TiTaW4 [Cmmm]
functional: HSE06 hybrid DFT
volume: 16.1 Å³ per atom

GaAl2BN4 [I-4], at 2 GPa
functional: r2SCAN+D3(BJ)
volume: 9.2 Å³ per atom

dititanium carbide (Ti2C) [Pbcn, #60]
functional: LAK
volume: 13.4 Å³ per atom

K2SiGeH6 [Pm, #6]
functional: MACE-MPA-0+D3(BJ) (machine-learned potential)
volume: 16.1 Å³ per atom

alpha-PbO2-type tin dioxide
functional: r2SCAN meta-GGA
volume: 11.9 Å³ per atom
experiment: SnO2 (P42/mnm): volume 11.97 Å³/atom (diffraction)

Ba4N2Se [Cmcm, #63]
functional: PET-OMat-S (machine-learned potential)
volume: 29.6 Å³ per atom

CsRbSr2As2 [P4mm, #99]
functional: LAK
volume: 41.2 Å³ per atom

NaCdClBr2 [P21/m, #11]
functional: r2SCAN+D3(BJ)-ATM
volume: 27.3 Å³ per atom

GeSi3 [I-42d, #122], +3% uniaxial strain along [100]
functional: GGA-PBEsol
volume: 20.9 Å³ per atom

AgCu [Pm-3m, #221]
functional: SCAN
volume: 14.2 Å³ per atom

CsKSe [R-3m, #166]
functional: r2SCAN meta-GGA
volume: 44.0 Å³ per atom

Ga2Al2N3As [Cmm2, #35]
functional: PET-OMAD-S (machine-learned potential)
volume: 13.4 Å³ per atom

CaCuMgSi2 [I-4m2, #119]
functional: PET-MAD-S 1.6 (machine-learned potential)
volume: 18.5 Å³ per atom

Fr2CsI3Cl6 [C2/m, #12]
functional: HSE06 hybrid DFT
volume: 38.6 Å³ per atom

Ga4Bi3As [R3m, #160]
functional: GGA-PBEsol
volume: 29.4 Å³ per atom

AuInSb [P4/nmm, #129]
functional: r2SCAN meta-GGA
volume: 25.1 Å³ per atom

Cs2InScS4 [P-3m1, #164]
functional: GGA-PBEsol
volume: 25.5 Å³ per atom

KYS2 [R-3m, #166], +1% biaxial strain in the (11-20) plane
functional: PET-OMAD-S (machine-learned potential)
volume: 25.4 Å³ per atom
experiment: unstrained KYS2 (R-3m): volume 25.54 Å³/atom (293 K, diffraction)

Pt2Cu5Ni [I4/mmm, #139], -2% biaxial strain in the (100) plane
functional: r2SCAN meta-GGA
volume: 12.1 Å³ per atom

indium tantalate (InTaO4) [Cmmm, #65]
functional: DFT-LDA
volume: 12.1 Å³ per atom
experiment: InTaO4 (P2/c): volume 11.98 Å³/atom (diffraction)

Mg3PBr3 [Pm-3m, #221]
functional: DFT-LDA
volume: 22.0 Å³ per atom

Zr3FeZn2 [P4/mmm, #123]
functional: r2SCAN meta-GGA
volume: 17.8 Å³ per atom

TaSi [P-6m2, #187]
functional: SCAN
volume: 15.6 Å³ per atom

YZr3Al8 [P3m1, #156]
functional: AM05
volume: 17.9 Å³ per atom

In3Ga5Sb8 [I-4m2, #119]
functional: HSE06 hybrid DFT
volume: 31.1 Å³ per atom

BN [F-43m], +0.8% biaxial strain in the (110) plane
functional: GFN1-xTB (tight binding)
volume: 6.0 Å³ per atom
experiment: unstrained BN (F-43m): volume 5.91 Å³/atom (diffraction)

A15 niobium-tin, +1% uniaxial strain along [111]
functional: MACE-MPA-0 (machine-learned potential)
volume: 19.1 Å³ per atom
experiment: unstrained Nb3Sn (Pm-3n): volume 18.64 Å³/atom (diffraction)

lithium zinc arsenide (LiZnAs) [P4/nmm, #129]
functional: r2SCAN meta-GGA
volume: 17.4 Å³ per atom

MgSc2GeO6 [R3, #146]
functional: AM05
volume: 10.7 Å³ per atom

wurtzite cadmium sulfide [P63mc, #186], +1% uniaxial strain along [0001]
functional: GGA-PBEsol
volume: 24.8 Å³ per atom
experiment: unstrained CdS (P63mc): volume 25.12 Å³/atom (diffraction)

Ti3Nb2Pd [P4/mmm, #123]
functional: HSE06 hybrid DFT
volume: 16.7 Å³ per atom

ScZr2Al [I4/mmm, #139]
functional: GGA-PBEsol
volume: 20.4 Å³ per atom